Computed values

Ni5Pt4 [No. 12]
functional: r²SCAN
K0: 222 GPa

SrMg2Si2 [I4/mmm]
functional: r²SCAN
modulus of rigidity (G): 43 GPa
Young's modulus: 104 GPa

chalcopyrite AgAlS2
functional: HSE
valence band complexity factor Nv*K* from HSE06: 5.2
smallest eigenvalue of the HSE06 hole effective mass tensor: 1.72 m_e
mh* in the heaviest direction (HSE06): 2.83 m_e
smallest HSE06-calculated vertical energy distance from the hole band to the next band near the VB edge: 0.25 eV
assured hole Fermi surface complexity factor (HSE06): 1.2
assured m*_DOS,h (HSE06): 2.21 m_e

ZnTa2O6 [No. 146]
functional: GGA-PBEsol
atomic volume: 12.1 A^3/atom
experimental value: ZnTa2O6 (Pbcn): volume = 11.32 Å³/atom (diffraction)

Fe2Si [No. 164]
functional: r²SCAN
K0: 242 GPa

Ni2Ga3 [No. 164], (11-20) surface, spin polarization neglected
functional: r²SCAN
workfunction: 4.81 eV

LiMg14Ni4TcO20 [No. 10]
functional: r2SCAN+U
maximum on-site magnetic moment: 1.65 μ_B
magnetization: 0.03 T
ferromagnetic stabilization energy relative to the lowest competing magnetic order: -89 meV per magnetic atom

kesterite Cu2ZnGeS4
functional: r2SCANh
calculated Eg^dir: 1.82 eV
calculated band gap including spin-orbit coupling: 1.81 eV
density: 4.41 g/cc
decomposition energy (negative if stable): -16 meV/atom
experimental value: band gap = 2.11 eV (10 K, optical transmission), band gap = 2.25 eV (single crystal, spectroscopic ellipsometry at room temperature); Cu2ZnGeS4 (wurtz-stannite, Pmn21): density = 4.346 g/cm³ (300 K, X-ray)

Na5Mo7Si4N18 [No. 156]
functional: r²SCAN
atomic volume: 10.7 A^3/atom

CdSnI4 [P-3m1]
functional: r2SCAN+rVV10
K0: 17 GPa

KCo2Al9 [No. 191]
functional: GGA-PBEsol
atomic volume: 17.4 A^3/atom

Sr4HfTi2O10 [No. 4]
functional: HSE
atomic volume: 13.2 A^3/atom

Ga3TcN4 [No. 31], (120) surface
functional: r²SCAN
surface energy γ: 1.26 J/m2

RbAsS6 [No. 11]
functional: r2SCAN+rVV10
density: 2.72 g/cc
decomposition energy (negative if stable): 38 meV/atom
atomization energy per atom: 3.16 eV/atom

LiGdHg10Se4S8 [No. 1]
functional: r2SCAN+rVV10
calculated energy band gap: 0.22 eV

HfCu2 [No. 191]
functional: r²SCAN
atomic volume: 14.7 A^3/atom

Pb2SF2 [No. 139]
functional: r2SCAN+rVV10
decomposition energy (negative if stable): 89 meV/atom

ErNiSn [No. 186], compare: structure
functional: RPBE
remark: 4f levels left out
GGA-RPBE atomic volume: 21.08 A^3/atom
RPBE enthalpy of formation ΔHf at 0 K: -0.589 eV/atom
experimental value: ErNiSn (Pnma): volume = 19.88 Å³/atom (diffraction)

TlBi8In2RhTa4O28 [No. 1]
functional: HSE
heat of formation: -1.74 eV/atom

Mg2PdAu5Zn2Al2 [No. 164], (01-13) surface
functional: r²SCAN
remark: perhaps lowered by a distortion
surface energy γ: 0.89 J/m2

CoTi2Ta3O12 [Cmmm], neutral O vacancy
functional: r²SCAN
total magnetic moment change ΔM upon vacancy formation: 0.18 μ_B

HoCo2In [No. 51]
functional: r²SCAN
density: 9.25 g/cc
decomposition energy (negative if stable): 4 meV/atom
density of states at the Fermi level: 0.53 per eV per atom

ordered Hg0.25Cd0.75Se2 [No. 148], H interstitial
functional: the study of a defect (r2SCAN+rVV10, against HSE06's band edges)
ΔHf of the defect at EF = E_VBM + Eg/2 in its most favorable growth limit: 1.11 eV

LaOSe [No. 64]
functional: QSGW
calculated energy band gap: 2.09 eV

LaScSe2S [No. 62]
functional: r²SCAN
atomic volume: 24.9 A^3/atom

GaGeAsO6 [No. 149]
functional: r2SCAN+rVV10
density: 6.17 g/cc
decomposition energy (negative if stable): 35 meV/atom
atomization energy per atom: 4.76 eV/atom

K6OS2 [P-62m]
functional: r2SCAN+rVV10
net magnetic moment μ: 0.00 μ_B/atom

AgCuZnSiS4 [No. 7]
functional: HSE
heat of formation: -0.67 eV/atom

Sr2CoRuO6 [P4/mbm]
functional: GGA-PBEsol
net magnetic moment μ: 0.00 μ_B/atom

MgTa2O6 [Pbcn]
functional: r²SCAN
heat of formation: -3.15 eV/atom

SrSn2Se5 [No. 63]
functional: the study of doping limits (r2SCAN+rVV10, against HSE06's band edges)
p-type doping limit above the VBM: 0.40 eV
n-type doping limit below the conduction band minimum: -0.48 eV

GaAl2Te3 [No. 12], Sb-on-Te substitution
functional: the study of a defect (r2SCAN+rVV10, against HSE06's band edges)
ΔHf of the defect at EF = E_VBM + Eg/2 in its most favorable growth limit: 0.56 eV